DFT results

We ran HSEsol on Na3Ag2AuC6 [C2/m, monoclinic] and found that its longitudinal sound speed in the polycrystalline material is 4.171 km s⁻¹, its polycrystalline transverse sound velocity is 2.281 km s⁻¹ and its Debye temperature (elastic) is 288.0 K.

We ran r2SCAN on ScIr2Co [C2/m] and found that its longitudinal sound speed in the polycrystalline material is 4.673 km s⁻¹, its polycrystalline transverse sound velocity is 2.399 km s⁻¹ and its Debye temperature (elastic) is 327.2 K.

We ran MACE-MPA-0 (machine-learned potential) on SnSi5N8 [Pm, monoclinic] and found that its longitudinal sound speed in the polycrystalline material is 8.726 km s⁻¹, its polycrystalline transverse sound velocity is 4.761 km s⁻¹ and its Debye temperature (elastic) is 700.4 K.

When InAl2GaP3Sb [Pm, monoclinic] is calculated with MACE-MPA-0+D3(BJ) (machine-learned potential), the longitudinal sound speed in the polycrystalline material is 5.480 km s⁻¹, the polycrystalline transverse sound velocity is 2.844 km s⁻¹ and the Debye temperature (elastic) is 331.0 K.

When La4Zn4SiGe3 [Imm2] is calculated with PBEsol, the longitudinal sound speed in the polycrystalline material is 4.898 km s⁻¹, the polycrystalline transverse sound velocity is 2.974 km s⁻¹ and the Debye temperature (elastic) is 348.2 K.

We ran PBEsol on La3Al3Ga [Imm2, orthorhombic] and found that its longitudinal sound speed in the polycrystalline material is 3.911 km s⁻¹, its polycrystalline transverse sound velocity is 1.980 km s⁻¹ and its Debye temperature (elastic) is 221.9 K.

We ran PET-OMat-S (machine-learned potential) on CrAsTe [P213, cubic] and found that its longitudinal sound speed in the polycrystalline material is 4.436 km s⁻¹, its polycrystalline transverse sound velocity is 2.566 km s⁻¹ and its Debye temperature (elastic) is 303.5 K.

When MgCdHg4S6 [Cm, monoclinic] is calculated with PBEsol, the longitudinal sound speed in the polycrystalline material is 3.588 km s⁻¹, the polycrystalline transverse sound velocity is 1.601 km s⁻¹ and the Debye temperature (elastic) is 184.3 K.

When Ba2IrBiO6 [P-1] is calculated with PBEsol, the longitudinal sound speed in the polycrystalline material is 4.490 km s⁻¹, the polycrystalline transverse sound velocity is 1.774 km s⁻¹ and the Debye temperature (elastic) is 242.5 K.

We ran HSE06 on MgCd3Te4 [P-43m, cubic] and found that its longitudinal sound speed in the polycrystalline material is 3.343 km s⁻¹, its polycrystalline transverse sound velocity is 1.653 km s⁻¹ and its Debye temperature (elastic) is 169.0 K.

We ran PET-MAD-S 1.6 (machine-learned potential) on InGa3As2Sb2 [Fmm2] and found that its longitudinal sound speed in the polycrystalline material is 4.159 km s⁻¹, its polycrystalline transverse sound velocity is 2.389 km s⁻¹ and its Debye temperature (elastic) is 262.8 K.

We ran PBEsol on K2TlAgH4 [Imm2, orthorhombic] and found that its longitudinal sound speed in the polycrystalline material is 3.051 km s⁻¹, its polycrystalline transverse sound velocity is 1.850 km s⁻¹ and its Debye temperature (elastic) is 233.5 K.

We ran WC on zinc blende magnesium selenide [F-43m, cubic] and found that its longitudinal sound speed in the polycrystalline material is 4.537 km s⁻¹, its polycrystalline transverse sound velocity is 2.119 km s⁻¹ and its Debye temperature (elastic) is 239.2 K.

We ran GFN1-xTB (tight binding) on InAl2Ga3PAs5 [Cm] and found that its longitudinal sound speed in the polycrystalline material is 4.439 km s⁻¹, its polycrystalline transverse sound velocity is 2.375 km s⁻¹ and its Debye temperature (elastic) is 277.1 K.

We ran PBEsol on ScGa11Ge6O30 [P1, triclinic] (remark: doubtful: the cell isn't fully relaxed) and found that its longitudinal sound speed in the polycrystalline material is 6.758 km s⁻¹, its polycrystalline transverse sound velocity is 3.392 km s⁻¹ and its Debye temperature (elastic) is 506.0 K.

When InGa3AlP5 [Imm2, orthorhombic] is calculated with PBEsol, the longitudinal sound speed in the polycrystalline material is 5.991 km s⁻¹, the polycrystalline transverse sound velocity is 3.402 km s⁻¹ and the Debye temperature (elastic) is 407.1 K.

We ran PBEsol on ZrMoO4 [Cmmm] and found that its longitudinal sound speed in the polycrystalline material is 7.686 km s⁻¹, its polycrystalline transverse sound velocity is 3.870 km s⁻¹ and its Debye temperature (elastic) is 564.2 K.

We ran PBEsol on Ti6Co5Cu [Immm, orthorhombic] and found that its longitudinal sound speed in the polycrystalline material is 5.956 km s⁻¹, its polycrystalline transverse sound velocity is 2.732 km s⁻¹ and its Debye temperature (elastic) is 390.9 K.

When AgZnCdAlS4 [I-4] is calculated with LDA, the longitudinal sound speed in the polycrystalline material is 4.985 km s⁻¹, the polycrystalline transverse sound velocity is 2.281 km s⁻¹ and the Debye temperature (elastic) is 278.1 K.

When HfSc2Pt2Ag3 [Amm2] is calculated with PBEsol, the longitudinal sound speed in the polycrystalline material is 4.149 km s⁻¹, the polycrystalline transverse sound velocity is 2.156 km s⁻¹ and the Debye temperature (elastic) is 272.3 K.

We ran PBEsol on Co6ZnCd2Si3 [Cmmm] (remark: doubtful: it relaxed to a cell whose proportions differ from the given one's by over 8%) and found that its longitudinal sound speed in the polycrystalline material is 6.014 km s⁻¹, its polycrystalline transverse sound velocity is 3.285 km s⁻¹ and its Debye temperature (elastic) is 479.4 K.

In experiments on BaZrO3 (Pm-3m), the Debye temperature is 544 K (from elastic constants, ultrasonic pulse echo). When cubic BaZrO3 [Pm-3m] is calculated with LDA, the longitudinal sound speed in the polycrystalline material is 6.978 km s⁻¹, the polycrystalline transverse sound velocity is 4.010 km s⁻¹ and the Debye temperature (elastic) is 546.7 K.

We ran PBEsol on CoPt2Ni [I4/mmm, tetragonal] and found that its longitudinal sound speed in the polycrystalline material is 5.010 km s⁻¹, its polycrystalline transverse sound velocity is 2.683 km s⁻¹ and its Debye temperature (elastic) is 380.3 K.

When CoAl3 [P-3m1, trigonal] is calculated with PBEsol, the longitudinal sound speed in the polycrystalline material is 6.385 km s⁻¹, the polycrystalline transverse sound velocity is 3.230 km s⁻¹ and the Debye temperature (elastic) is 447.4 K.